Calculated properties

## CoCl2, sheet
rev-vdW-DF2 results
largest spin moment on one atom: 2.483 μB

## BrClNi, 2D form, double layer, interlayer rotation 180°, Cl at the Br top site
PBE+D3(BJ) results
largest spin moment on one atom: 1.442 μB
binding energy of the two layers: 0.169 J/m²

## Cs2V2I3Br3 (space group P-3m1), 2 + 2 superlattice
r²SCAN results
remark: not the ground state
largest spin moment on one atom: 2.674 μB

## ClCrP, 2D form, 180°-twisted bilayer, P-on-P stacking
HSE results
largest spin moment on one atom: 2.886 μB

## rock-salt GdN
HSE results
largest spin moment on one atom: 6.879 μB
expt.: GdN (Fm-3m): ordered moment 7 μB (film, 79.4 nm, for Gd, SQUID saturation magnetisation)

## NiBr2 (nickel bromide), 2D form
GGA-PBE results
largest spin moment on one atom: 1.407 μB

## BaMnO6SrW (space group #166), (2+2) SL
RPBE results
largest spin moment on one atom: 3.839 μB

## CeCuZnP2 (space group P3m1)
r²SCAN results
largest spin moment on one atom: 0.757 μB

## SeTeV, 2D form, 2L, θ = 180°, Se-over-hollow registry
GGA-PBE results
largest spin moment on one atom: 0.859 μB

## TiGaAl2Sb4 (titanium gallium aluminum antimonide) (space group #115)
rVV10 results
largest spin moment on one atom: 0.814 μB

## FeMnO8S2 (space group #12), (1+1) SL
PBE+U results
largest spin moment on one atom: 4.690 μB

## intermetallic VWFe4Al2 (space group #123), (1+1) SL
GGA-PBE results
largest spin moment on one atom: 0.246 μB

## ZnMnS2 (zinc manganese sulfide) (space group #156)
PBE+D2 results
largest spin moment on one atom: 4.168 μB

## CrF2MnN2 (space group #35), (2+2) SL
HSE results
largest spin moment on one atom: 3.866 μB

## α-FeO4S
HSE results
largest spin moment on one atom: 3.723 μB
expt.: ordered moment 4.1 μB (orthorhombic, for Fe, 4.2 K)

## Co2Ge2NiPtSi2 (space group #25), (1+1) SL
optB88-vdW results
largest spin moment on one atom: 0.412 μB